Calculated properties

Zn$_{3}$In$_{2}$N$_{4}$ (C222$_{1}$) by r2SCAN → cell volume per atom 13.5 Å³ per atom
quartz-type BPO$_{4}$ (P3$_{1}$21) by r²SCAN0 → cell volume per atom 9.4 Å³ per atom; vs experimental value: volume 9.48 Å³/atom (diffraction)
CuZnVO$_{4}$ (R3) by r²SCAN+U+rVV10 → cell volume per atom 13.4 Å³ per atom
Pt$_{3}$P$_{4}$ (Pca2$_{1}$) by r²SCAN+rVV10 → cell volume per atom 15.9 Å³ per atom
Ti$_{3}$Ni$_{4}$As$_{4}$ (Pm) by r²SCAN+rVV10 → cell volume per atom 14.3 Å³ per atom
Cr$_{2}$Bi$_{3}$ (P2$_{1}$/c) by r²SCAN+rVV10 → cell volume per atom 26.1 Å³ per atom
GeS$_{2}$ (Ibam), ISPIN = 1 by r²SCAN+rVV10 → cell volume per atom 25.7 Å³ per atom; vs experimental value: GeS2 (I-42d): volume 22.88 Å³/atom (diffraction)
VMnH$_{4}$ (P4/mmm) by r2SCAN → cell volume per atom 6.7 Å³ per atom
La2ScNiPt2C4 (Pm) by r2SCAN → cell volume per atom 16.3 Å³ per atom
Cr$_{3}$Ni$_{3}$Pd (Cmmm) by r2SCAN → cell volume per atom 12.3 Å³ per atom
V$_{3}$Fe$_{3}$Sn$_{4}$ (Cm) by r2SCAN → cell volume per atom 17.4 Å³ per atom
Zn3O2Te (Cmc21) by r²SCAN+rVV10 → cell volume per atom 15.7 Å³ per atom